Computed values

BN (P-6m2), -0.5% uniaxial deformation along [11-20] by DFT (LDA) → calculated band gap 4.18 eV; vs lab value: unstrained BN (P-6m2): optical gap = 6.04 eV (deep-UV cryogenic micro-photoluminescence of the exciton)
TiO2 (Fd-3m) by r²SCAN0 → calculated band gap 5.89 eV; vs lab value: TiO2 (anatase, I41/amd): band gap = 3.2 eV
SrSnO3 (P63mc) by DFT-HSE06 → calculated band gap 4.05 eV; vs lab value: SrSnO3 (perovskite, Pnma): optical gap = 4.06 eV
Bi2Sb2SeTe5, sheet, +3% uniaxial strain along a shortest lattice vector, other dimensions held by HSE06+D3(BJ) (remark: doubtful: the k-points may have missed a band edge, or a crossing of bands) → calculated band gap 0.94 eV
TaNb3N4 (R-3m) by WC → calculated band gap 0.00 eV
Pb2ZrTiO6 (P4mm) by GW (G0W0 from PBE) → calculated band gap 3.61 eV
CsCl-type TiFe, (001) plane strained biaxially by +1.2% by DFT (LDA) → calculated band gap 0.00 eV; vs lab value: unstrained TiFe (CsCl type, Pm-3m): band gap = 0 eV (a metal, no gap)
CdFeO2 (P4/mmm), at 1.5 GPa by PW91+U → calculated band gap 0.00 eV
GaAlN2 (R3m) by HSE06@PBE → calculated band gap 4.02 eV
Li2InCd (Fm-3m), at 2 GPa by WC → calculated band gap 0.00 eV
fcc Ir (Fm-3m), at 12 GPa by TPSS → calculated band gap 0.00 eV; vs lab value: Ir (fcc, Fm-3m) at ambient pressure: band gap = 0 eV (a metal, no gap)
Ti2N2O (Cmc21), -4.5% uniaxial strain along [100], other dimensions held by DFT-r2SCAN → calculated band gap 2.57 eV
HfSnO4 (P-421m) by DFT-PBEsol → calculated band gap 2.55 eV
ZnSe (P6422) by HSEsol → calculated band gap 1.67 eV; vs lab value: ZnSe (sphalerite, F-43m): band gap = 2.58 eV (at Γ)
MnZn2Te3 (Cm), +1.6% uniaxial deformation along [100], cell otherwise fixed by DFT-PBE → calculated band gap 1.22 eV
TiNi2Al (Fm-3m) by PW91 → calculated band gap 0.00 eV; vs lab value: band gap = 0 eV (Heusler, a metal, no gap)
MoVSn2S8 (C2/m) by DFT (LDA) → calculated band gap 0.00 eV
ScInN2 (C2/m) by DFT-PBE → calculated band gap 1.50 eV
TaVN2 (P-6m2), (0001) plane strained biaxially by -2% by r²SCAN+SOC → calculated band gap 0.00 eV
SrAl4 (I4/mmm) by revPBE → calculated band gap 0.00 eV
NbTa3Si4 (Pmm2) by optB88-vdW → calculated band gap 0.00 eV
NaSbSeTe (R3m) by HSE06@PBE → calculated band gap 1.35 eV
SnGeS4, atomically thin sheet, uniaxially strained in-plane by -2%, normal to a shortest lattice vector by HSEsol → calculated band gap 1.63 eV
Sr2AlSbO6 (Fm-3m), at 20 GPa by HSE06@PBE → calculated band gap 4.92 eV